* pyrite-type rhodium diselenide (001) (space group Pa-3, cubic), 12.2 Å slab: rev-vdW-DF2 (remark: doubtful: it includes the strain energy of another functional's geometry) γ_surf 0.69 J m⁻²
* tungsten carbide (W6C5) (space group C2/m, monoclinic): MACE-MPA-0 (machine-learned potential) formation energy from the elements 0.11 eV atom⁻¹
* wurtzite GaP (space group P63mc), (11-20) surface, 3.8 Å film: HSE06@PBE calculated bandgap 2.73 eV; vs expt.: GaP (wurtzite, P63mc): band gap = 2.13 eV (nanostructure, 4 K)
* MoVS2Se2 (space group P-6m2, hexagonal), neutral vanadium monovacancy, 24-atom simulation cell, with respect to the elemental phases: revPBE (remark: doubtful: it includes the strain energy of another functional's geometry) defect formation enthalpy ΔHf 3.39 eV
* MgVSbO6 (space group Cm): GGA-PBEsol mean bond length at the V site for 5-fold coordination 1.861 angstrom, mean bond length at the Sb site for 5-fold coordination 1.954 angstrom
* In4TeSeS2 (space group Pm, monoclinic): DFT-LDA calculated bandgap 0.28 eV
* alpha-Si3N4 (space group P31c), neutral Si vacancy (site 2 of 2), 28-atom cell: GGA-PBEsol cell spin magnetic moment 4 Bohr magnetons
* Al5InAs5P (space group Cm, monoclinic): GGA-PBEsol calculated density 3.900 g/cm^3, average nearest-neighbor distance 2.436 angstrom, lattice parameter along the a axis 6.996 angstrom, lattice constant b 12.11 angstrom, length of lattice vector c 6.986 angstrom, interaxial angle β in the conventional cell 109.4 deg
* Y-Ag-In compound YAgIn (space group I4mm, tetragonal), (110)-oriented surface, 7.4 Å slab: GGA-PBE average DOS within approximately ±0.2 eV of the Fermi level 0.693 states/eV per atom
* WMoS2Se2 (space group P-6m2, hexagonal), neutral W monovacancy, 24 atoms per supercell: DFT-LDA largest on-site spin moment 0.000 Bohr magnetons
* double perovskite Ba2MnMoO6 (space group Fm-3m, cubic), substitutional Rb impurity at the Ba site, 25% Rb doping: DFT-LDA average DOS within approximately ±0.4 eV of the Fermi level 0.209 states/eV per atom, spin polarization around the Fermi energy 16.93 %, cell spin magnetic moment 8.271 Bohr magnetons, largest on-site spin moment 3.645 Bohr magnetons
* GeSiN2O (space group P2_1, monoclinic): HSE06@PBE calculated minimum direct energy gap 5.283 eV